Computed values

- Co₂Sr₂O₅ (space group Ima2, orthorhombic): revTPSS lattice constant a 16.083 Å, lattice constant b 5.436 Å, lattice constant c 5.368 Å; vs expt.: a = 15.778, b = 5.574, c = 5.47 Å (diffraction, on the paper's own axes)
- SnAg₈Se₆ (space group Pmn2₁, orthorhombic): BEEF-vdW lattice constant a 8.206 Å, lattice constant b 8.025 Å, lattice constant c 11.361 Å; vs expt.: a = 11.07 Å (β', 298 K, on the paper's own axes)
- cubic Dy₂O₃: vdW-DF-cx lattice constant a 10.574 Å; vs expt.: a = 10.65 Å (D5_3 (bixbyite type), diffraction)
- MgCr2O4 (space group Fd-3m): revTPSS lattice constant a 8.348 Å; vs expt.: a = 8.321 Å (spinel)
- rock-salt LiCl (space group Fm-3m): SCAN lattice constant a 5.104 Å; vs expt.: a = 5.13 Å (cF8)
- BiTeI (space group P3m1, trigonal): PBEsol lattice constant a 4.336 Å, lattice constant c 6.879 Å; vs expt.: a = 4.31, c = 6.83 Å (CdI2 type (C6))
- ZrS₃ (space group P2₁/m, monoclinic): HSEsol lattice constant a 5.100 Å, lattice constant b 3.604 Å, lattice constant c 9.132 Å, cell angle β 97.37 degrees; vs expt.: a = 5.12, b = 3.62, c = 8.98 Å (powder X-ray diffraction, on the paper's own axes)
- W₅B₂₁ (space group P6₃/m, hexagonal): PBE+D3 lattice constant a 8.936 Å, lattice constant c 6.316 Å
- CuY (space group Pm3̄m, cubic): B3LYP lattice constant a 3.518 Å; vs expt.: a = 3.476 Å (CsCl type, 298 K)
- ReO3-type ScF₃: PBEsol lattice constant a 4.021 Å; vs expt.: a = 4.016 Å (single crystal, 300 K, synchrotron X-ray diffraction)
- spherocobaltite (CoCO₃): MS2 lattice constant a 4.667 Å, lattice constant c 14.792 Å; vs expt.: a = 4.658, c = 14.958 Å (calcite type (cobalticalcite), 299 K, X-ray diffraction)
- orthorhombic CaZrO3 (space group Pnma): vdW-DF-cx lattice constant a 5.759 Å, lattice constant b 7.989 Å, lattice constant c 5.560 Å; vs expt.: a = 5.761, b = 8.021, c = 5.594 Å (on the paper's own axes)
- CaMgSi (space group Pnma): HSEsol lattice constant a 7.415 Å, lattice constant b 4.401 Å, lattice constant c 8.227 Å; vs expt.: a = 7.476, b = 4.426, c = 8.301 Å (powder XRD, on the paper's own axes)
- In₂Te₃ (space group Imm2, orthorhombic): rVV10 lattice constant a 4.458 Å, lattice constant b 13.350 Å, lattice constant c 6.286 Å
- monoclinic NiP₂ (space group C2/c, monoclinic): rev-vdW-DF2 lattice constant a 6.420 Å, lattice constant b 5.611 Å, lattice constant c 5.623 Å, cell angle β 119.56 degrees; vs expt.: a = 6.374, b = 5.616, c = 5.629 Å (single crystal, 100 K, single-crystal X-ray diffraction, on the paper's own axes)
- C54 TiSi2 (space group Fddd): BEEF-vdW lattice constant a 4.791 Å, lattice constant b 8.223 Å, lattice constant c 8.551 Å; vs expt.: a = 4.8, b = 8.27, c = 8.55 Å (quoted from Rosenkranz and Frommeyer, on the paper's own axes)
- SnZr₂C MAX phase: RPBE lattice constant a 3.393 Å, lattice constant c 14.845 Å; vs expt.: a = 3.358, c = 14.57 Å (211 MAX phase)
- delafossite CuGaO2 (space group R-3m): r2SCAN lattice constant a 2.966 Å, lattice constant c 17.149 Å; vs expt.: a = 2.977, c = 17.171 Å (delafossite)
- RhSi (space group P21/c): PBE lattice constant a 4.609 Å, lattice constant b 4.597 Å, lattice constant c 5.613 Å, cell angle β 115.24 degrees; vs expt.: a = 4.588, b = 4.568, c = 5.535 Å (on the paper's own axes)
- Ru2VGe (space group Fm-3m): SCAN lattice constant a 5.963 Å
- Ti3AlC2 (space group P63/mmc): vdW-DF2 lattice constant a 3.131 Å, lattice constant c 18.831 Å; vs expt.: a = 3.075, c = 18.578 Å (312 MAX phase)
- Tl2Hg3Te4 (space group C2/c): revPBE+D3 lattice constant a 12.425 Å, lattice constant b 7.511 Å, lattice constant c 13.441 Å, cell angle β 117.21 degrees
- spinel Co₂ZnO₄: r2SCAN lattice constant a 8.073 Å; vs expt.: a = 8.047 Å (spinel)
- Cu2O(SO4) (space group C2/m): r2SCAN lattice constant a 9.350 Å, lattice constant b 6.299 Å, lattice constant c 7.659 Å, cell angle β 122.53 degrees; vs expt.: a = 9.37, b = 6.319, c = 7.639 Å (on the paper's own axes)
- rhombohedral perovskite CsGeI₃: r²SCANh lattice constant a 8.448 Å, lattice constant c 10.845 Å; vs expt.: a = 8.358, c = 10.61 Å (293 K, diffraction)
- AlB2-type TbB₂: r²SCAN+D3 lattice constant a 3.288 Å, lattice constant c 3.889 Å; vs expt.: a = 3.28, c = 3.86 Å (hexagonal)
- zinc-blende GaP (space group F4̄3m, cubic): r²SCAN0 lattice constant a 5.436 Å; vs expt.: a = 5.45 Å (300 K)
- 9R-RuBaO₃: optB86b-vdW lattice constant a 5.729 Å, lattice constant c 21.629 Å; vs expt.: a = 5.75, c = 21.6 Å (9R, ceramic)
- scheelite WSrO₄ (space group I4₁/a, tetragonal): BEEF-vdW lattice constant a 5.514 Å, lattice constant c 12.251 Å; vs expt.: a = 5.4, c = 11.9 Å (tetragonal)
- InBr3 (space group C2/m): vdW-DF3-opt2 lattice constant a 6.741 Å, lattice constant b 11.670 Å, lattice constant c 6.650 Å, cell angle β 109.26 degrees; vs expt.: a = 6.646, b = 11.641, c = 6.633 Å (diffraction, on the paper's own axes)
- alpha-SrSiO₃ (space group C2/c, monoclinic): optB86b-vdW lattice constant a 12.333 Å, lattice constant b 7.144 Å, lattice constant c 10.933 Å, cell angle β 111.52 degrees; vs expt.: a = 12.305, b = 7.129, c = 10.861 Å (single crystal, single-crystal diffraction, on the paper's own axes)
- face-centered cubic Pd: vdW-DF2 lattice constant a 4.088 Å; vs expt.: a = 3.89 Å (fcc)